Computed values

crystal & space group & lab value & theory & remark & net magnetization [μ_B/atom] \\
\hline
KNa$_{2}$P & Pmmn, orthorhombic & - & HSEsol & - & 0.00 \\
Fe$_{3}$Co$_{7}$ & C2/m, monoclinic & - & r²SCAN & - & 2.20 \\
RbNaTa2O6 & Amm2 & - & r2SCAN+rVV10 & - & 0.00 \\
LaCu$_{2}$O$_{4}$ & C2/c, monoclinic & - & r2SCAN+U & the magnetic order is undecided & 0.14 \\
Sr$_{3}$LaNb$_{3}$O$_{12}$ & R3, rhombohedral & - & r²SCAN & - & 0.00 \\
Sc$_{4}$BiS$_{2}$ & Cmcm, orthorhombic & - & r²SCAN & - & 0.00 \\
CsN & Immm, orthorhombic & - & r²SCAN & - & 0.00 \\
TiS & P$\bar{6}$m2, hexagonal & - & r2SCAN+rVV10 & - & 0.00 \\
Li2CaGeO4 & I-42m & - & r2SCAN+rVV10 & - & 0.00 \\
Y$_{3}$SbTe$_{2}$ & Immm, orthorhombic & - & r2SCAN+rVV10 & - & 0.00 \\
ScNiGa2 & Cmcm & - & r²SCAN & - & 0.00 \\
Ho2Mn2O7 & Fd-3m & saturation moment per atom 1.218 μB (powder, 5 K, magnetization versus field) & r2SCAN+U & 4f moments left out & 0.55 \\